{"formula": "CsNb2O4", "sg": "Pmm2, orthorhombic", "case": "compare: mixture", "xc": "DFT-PBEsol", "volume V from the PBE functional revised for solids (PBEsol) [Å³ per atom]": 15.78, "PBEsol formation energy [eV per atom]": -2.460, "maximum atomic moment m_max at the PBEsol level [Bohr magnetons]": 0.00}
{"formula": "antiperovskite PdCu3N", "case": "(1 1 1) surface plane", "xc": "DFT-r2SCAN", "vacuum work function [eV]": 5.45}
{"formula": "Cu2SeS", "sg": "P-3m1", "xc": "DFT-r2SCAN", "net magnetic moment μ [μ_B/atom]": 0.00}
{"formula": "Pt2GaGeSe8", "sg": "C2/m, monoclinic", "case": "neutral missing Se atom, under selenium-rich conditions", "xc": "r2SCAN+D4", "defect formation energy [eV]": 0.43}
{"formula": "La2CoO4", "sg": "I4/mmm, tetragonal", "xc": "DFT-HSE06", "formation energy per atom [eV per atom]": -2.91}
{"formula": "Ti3Mo4", "sg": "R-3m, rhombohedral", "case": "(01-12) surface plane", "xc": "DFT-r2SCAN", "specific surface energy [J/m^2]": 2.59}
{"formula": "ordered ZnGe0.5Si0.5As2", "sg": "I-4, tetragonal", "xc": "r2SCAN+rVV10", "volume per atom [Å³ per atom]": 21.8}
{"formula": "NaCdAlP2", "sg": "P2/m, monoclinic", "xc": "DFT-r2SCAN", "net magnetic moment μ [μ_B/atom]": 0.00}
{"formula": "Be31ZnC16", "sg": "I-43m", "case": "interstitial H", "xc": "r2SCAN, against HSE06's band edges", "H⁺ interstitial formation energy at the valence band edge [eV]": 1.95}
{"formula": "CsAgZn12Al2", "sg": "P321, trigonal", "xc": "r2SCAN+rVV10", "formation energy per atom [eV per atom]": 0.00}
{"formula": "K3Co2TaN4", "sg": "P-1, triclinic", "xc": "DFT-PBEsol", "bulk elastic modulus [GPa]": 41}
{"formula": "KAlSb4", "sg": "Pnma, orthorhombic", "case": "(2 0 3) surface plane", "xc": "DFT-r2SCAN", "remark": "may be polar", "specific surface energy [J/m^2]": 0.48}
{"formula": "CaSi2Se5", "sg": "Cmce, orthorhombic", "xc": "HSEsol", "calculated minimum direct energy gap [eV]": 2.72, "mass density [g/cc]": 3.67, "energy relative to the most stable decomposition products [meV atom⁻¹]": 26}
{"formula": "RbTm5S8", "sg": "C2/m, monoclinic", "xc": "r2SCAN+rVV10", "remark": "4f moments left out", "net magnetic moment μ [μ_B/atom]": 0.00}
{"formula": "Lu2Be17", "sg": "R-3m, rhombohedral", "xc": "DFT-r2SCAN", "volume per atom [Å³ per atom]": 9.8}
{"formula": "HfNb2Al2C2", "sg": "P-3m1, trigonal", "xc": "DFT-r2SCAN", "net magnetic moment μ [μ_B/atom]": 0.00}
{"formula": "La5Al3Ti3O18", "sg": "C2/m", "xc": "DFT-HSE06", "net magnetic moment μ [μ_B/atom]": 0.00}
{"formula": "Au2Nb4N3", "sg": "R-3m, rhombohedral", "xc": "revTPSS", "formation energy per atom [eV per atom]": -0.84}
{"formula": "CaCu7O12", "sg": "Im-3, cubic", "case": "(1 1 0) surface plane, slab: large", "xc": "RPBE", "remark": "relaxed again to a volume 8% larger than its try's", "RPBE Ead(OH) [eV]": 0.98, "RPBE Ead(OOH) [eV]": 4.08, "DFT-RPBE adsorption energy of OH relative to that of OOH [eV]": -3.1}
{"formula": "ordered WGe0.5Si1.5", "sg": "P4/nmm, tetragonal", "xc": "DFT-r2SCAN", "volume per atom [Å³ per atom]": 13.8}
{"formula": "KNiP3O9", "sg": "R3, rhombohedral", "experiment": "volume 14.58 Å³/atom (diffraction)", "xc": "r2SCAN+U+rVV10", "volume per atom [Å³ per atom]": 14.4}
{"formula": "LiCuSb2S4", "sg": "Pm, monoclinic", "case": "(0 1 0) surface plane", "xc": "DFT-r2SCAN", "specific surface energy [J/m^2]": 0.22}
{"formula": "TmYBi2", "sg": "R-3m, rhombohedral", "case": "(10-14) surface plane, slab: large", "xc": "the study of adsorption in BEEF-vdW (on RPBE's structures)", "σ_BEEF-vdW(ΔE_ads(H)) [eV]": 0.14, "BEEF-vdW ensemble spread in ΔE_ads(CO) [eV]": 0.15, "Bayesian error estimate (BEEF-vdW) for the difference in hydrogen and CO adsorption energies [eV]": 0.12}
{"formula": "Ba3PO2N2H", "sg": "Pnma, orthorhombic", "xc": "DFT-r2SCAN", "calculated minimum direct energy gap [eV]": 2.79}
{"formula": "NaBeSi3P5", "sg": "C2/c, monoclinic", "xc": "r2SCAN+rVV10", "net magnetic moment μ [μ_B/atom]": 0.00}
{"formula": "RbCdCl3", "sg": "Pnma, orthorhombic", "case": "carriers: electrons", "xc": "PBEsol, with the gap widened to HSE06's", "high-frequency dielectric constant with the band gap corrected to the HSE06 value": 3.1, "total (electronic + ionic) dielectric constant with the gap shifted to that of HSE06": 10.6}
{"formula": "Hg2CdS3", "sg": "Cmc2_1, orthorhombic", "xc": "r2SCAN+rVV10", "calculated minimum direct energy gap [eV]": 0.41}
{"formula": "CdSc2O4", "sg": "Cmcm", "case": "(130) surface", "xc": "DFT-r2SCAN", "remark": "on (130), C next to Cd, H to O", "r2SCAN dissociative adsorption energy of CH4 (adjacent fragments) [eV]": 0.11}
{"formula": "Y4Pa3As7", "sg": "I4/mmm, tetragonal", "xc": "DFT-r2SCAN", "bulk elastic modulus [GPa]": 94}
{"formula": "KV3O8", "sg": "Pc, monoclinic", "experiment": "KV3O8 (P21/m): band gap 1.91 eV (powder, diffuse reflectance)", "xc": "DFT-HSE06", "calculated Eg [eV]": 3.59}
{"formula": "Pt7Te", "sg": "I4/mmm, tetragonal", "xc": "r2SCAN+rVV10", "mass density [g/cc]": 17.95, "energy relative to the most stable decomposition products [meV atom⁻¹]": 189, "cohesion energy [eV per atom]": 5.57, "electronic density of states at the Fermi level N(EF) [per eV per atom]": 1.44}
{"formula": "Ba4Sm2Cu5NbO14", "sg": "P4/mbm, tetragonal", "case": "(1 0 1) surface plane", "xc": "DFT-r2SCAN", "specific surface energy [J/m^2]": 1.24}